Computed values

r2SCAN predicts that La2Cu2Ga3 (Cmcm) has a volume of 21.0 Å³ per atom.
r2SCAN+rVV10 gives triclinic C14H18ClNO3 (P-1) a volume of 9.3 Å³ per atom.
r2SCAN predicts that rhombohedral LaNi2Cu (R-3m) has a volume of 17.5 Å³ per atom.
r2SCAN gives tetragonal Y2ZrP3 (I4/mmm) a volume of 21.2 Å³ per atom.
r2SCAN+rVV10 predicts that monoclinic ZnSb2 (P21/c) has a volume of 30.5 Å³ per atom.
r2SCAN+rVV10 predicts that Ca2ScHfBi4 (P2/m) has a volume of 29.6 Å³ per atom.
Measurements on KOsF6 (R-3) find a volume of 15.14 Å³/atom (diffraction). r2SCAN predicts that KOsF6 (R-3) has a volume of 14.6 Å³ per atom.
Experiment gives Pb3GeO5 (P21) a volume of 16.69 Å³/atom (diffraction). r2SCAN predicts that Pb3GeO5 (P21) has a volume of 17.2 Å³ per atom.
r2SCAN gives trigonal Fe4CoIr7 (P-3m1) a volume of 13.4 Å³ per atom.
r2SCAN predicts that tetragonal NbCr2B2 (I4/mmm) has a volume of 10.2 Å³ per atom.
r2SCAN+rVV10 gives rhombohedral Tl8SI3Cl3 (R-3m) a volume of 38.4 Å³ per atom.
r2SCAN gives trigonal MgSiF6 (P-31c) a volume of 10.6 Å³ per atom.
r2SCAN+rVV10 predicts that RbTaSBr4 (C2) has a volume of 30.5 Å³ per atom.
r2SCAN+U predicts that orthorhombic BaYMnO4 (Pnma) has a volume of 13.7 Å³ per atom.
Experimentally, C6H4O2NBr (P-1) has a volume of 11.70 Å³/atom (100 K, diffraction). r2SCAN+rVV10 predicts that C6H4O2NBr (P-1) has a volume of 11.3 Å³ per atom.
r2SCAN predicts that Sc4Cu2AuAl (R-3m) has a volume of 18.3 Å³ per atom.